Computed values

compound	space group	case	functional	remark	result	experiment
trigonal Ag2 Cu7	P-31m	+1.5% shear strain between [0001] and [1-100]	r2SCAN	doubtful	electronic DOS in a window of about ±0.2 eV centered on the Fermi energy 0.252 states/eV per atom	-
rhombohedral B1 Ga2 In1 P4	R3m	on the lattice of InGa2BAs4	r2SCAN	-	calculated minimum vertical band gap 0.274 eV	-
tetragonal Ba1 Bi1 P1 Ru2	I4mm	-	HSE12s	-	volume per atom 23 Å³/atom	-
tetragonal Co1 Nb2	I4/mcm	-	TPSS	-	electronic DOS in a window of about ±0.2 eV centered on the Fermi energy 0.892 states/eV per atom	-
D022 VPt3	I4/mmm	-	OFR2	-	net magnetization 0.2 μB/atom	saturation moment per atom = 0.025 μB (4.2 K, high-field magnetization to 150 kOe)
trigonal Cs1 Pd1 Rb1 Si2	P3m1	-	PBEsol	-	me* 0.36 mₑ	-
monoclinic Ba1 Bi1 F6	C2/m	on the lattice of CaBiF6	LDA	-	calculated E_gap 0.0 eV	-
tetragonal Au1 Rh1 Ta1	I4mm	-	r2SCAN	-	optical reflectivity at a wavelength of 589 nm 48.16 %; RI at 589 nm 4.816; extinction coefficient at 589 nm 1.826; RI at 193 nm 1.543; extinction coefficient at 193 nm 2.326	-
rhombohedral Pb5 Pt2	R-3m	-	PET-OMAD-S (machine-learned potential)	without LO-TO splitting	highest Γ-point phonon frequency 104 cm-1	-
cubic Ga1 O3 Y1	Pm-3m	on the lattice of LaGaO3	HSE06	-	calculated E_gap 4.2 eV	-
rhombohedral As7 Ga6 In1	R3m	-	GW (G0W0 from r²SCAN)	-	calculated E_gap 1.1 eV	-
triclinic C4H4GaI3N2	P-1	at 4 GPa	rVV10	-	volume per atom 16 Å³/atom	C4H4GaI3N2 (P-1) at ambient pressure: volume = 19.56 Å³/atom (123 K, diffraction)
orthorhombic C2 Ta1 V2	Immm	on the lattice of ZrV2C2	r²SCAN-L	-	electronic DOS in a window of about ±0.2 eV centered on the Fermi energy 0.491 states/eV per atom	-
tetragonal Ag1 Au1 Pt6	P4/mmm	+1.5% biaxial strain in the (001) plane	r2SCAN	-	εzz (z normal to the (001) plane) -2.088 %	-
orthorhombic Mg1 Se2 Sn1	Pmc21	on the lattice of PbMgSe2	HSE06	-	calculated E_gap 2.1 eV	-
hexagonal Co4 Ni1 Ru1	P-6m2	-	PBEsol	-	net magnetization 1.1 μB/atom	-
trigonal C3 Y2 Zr1	P-3m1	-	LAK	-	electronic DOS in a window of about ±0.2 eV centered on the Fermi energy 0.595 states/eV per atom	-
C6Cl4O2	P21/c	at 1.5 GPa	r²SCAN+D3(BJ)	-	lowest optical phonon frequency at Γ (imaginary shown as negative) 21.95 cm-1	-
tetragonal Au1 Ir3	P4/mmm	-	PET-OMat-S (machine-learned potential)	-	E_form 0.2 eV atom⁻¹	-
rhombohedral Cu3 Mo3 Ru2	R32	-	HSE06	-	calculated E_gap 0.0 eV	-
tetragonal Au1 La3 N3	P4/mmm	-	r2SCAN	-	stiffness matrix element C33 286.1 GPa; stiffness matrix element C44 56.49 GPa; νH 0.279; longitudinal acoustic velocity (polycrystalline average) 5.030 km s⁻¹; isotropic aggregate VS 2.787 km s⁻¹; θD from elastic constants 349.7 K	-
Sb3Ga3N5As	P3m1	on the lattice of In3Ga3N5As	HLE17	-	electronic DOS in a window of about ±0.4 eV centered on the Fermi energy 0.278 states/eV per atom	-
ZrFe2Pd9	P4/mmm	-	PET-OMat-S (machine-learned potential)	without LO-TO splitting	highest Γ-point phonon frequency 203 cm-1	-
orthorhombic B7 In1 N8	Imm2	-	r²SCAN+rVV10	-	electronic DOS in a window of about ±0.4 eV centered on the Fermi energy 0.039 states/eV per atom	-